formula; space group; theory; volume [Å³ per atom]; measured
KFeO2 (potassium ferrite); Pna21; DFT (PBE); 16.4; KFeO2 (Pbca): volume 15.55 Å³/atom (diffraction)
TiCCl4F4; P-1; DFT (r2SCAN); 20.7; -
Lu4Hf3O12 (lutetium hafnium oxide); P-1; hybrid DFT (HSE06); 12.7; -
PbBeSiO4; P63; DFT (PBE); 13.0; -
Tl6ThI10 (thallium thorium iodide); P-1; r2SCAN+rVV10; 41.8; -
RbGa3S5 (rubidium gallium sulfide); I212121; DFT (PBE); 24.4; -
LiAlSiI3Br5; P213; DFT (r2SCAN); 37.3; -
Li2Pt; P6/mmm; hybrid DFT (HSE06); 13.4; volume 13.46 Å³/atom (diffraction)
Mn3CoGa; P213; DFT (r2SCAN); 13.3; -
intermetallic SrPt2Al3; P6/mmm; DFT (r2SCAN); 18.8; -
Sr2FeOsO6 (strontium iron osmium oxide); P4/m; r2SCAN+U; 12.2; -
CsB6S3; R-3; DFT (PBE); 13.8; -
MoCoP (molybdenum cobalt phosphide); Pnma; DFT (r2SCAN); 11.9; -
ReSiO4; I41md; DFT (r2SCAN); 9.6; -
Tl4WO5 (thallium tungsten oxide); I-4; DFT (r2SCAN); 24.6; -
NiRuF7 (nickel ruthenium fluoride); Imma; r2SCAN+U; 14.4; -
DyCu3S3 (dysprosium copper sulfide); R-3; DFT (r2SCAN); 17.4; -
Cs3RbCr2O8; P-3m1; DFT (r2SCAN); 21.1; -
Cs2AuP; Cmcm; DFT (PBE); 36.6; -
BaPbFe2O5 (barium lead iron oxide); Imma; DFT (r2SCAN); 13.6; -
Mn4Co2Ga2C; I4/mmm; DFT (r2SCAN); 12.0; -
SrAg2As2 (strontium silver arsenide); I4/mmm; r2SCAN+rVV10; 21.9; -
NiTcCl6 (nickel technetium chloride); Fm-3m; r2SCAN+rVV10; 26.5; -
NaBC5; Pm; DFT (r2SCAN); 11.0; -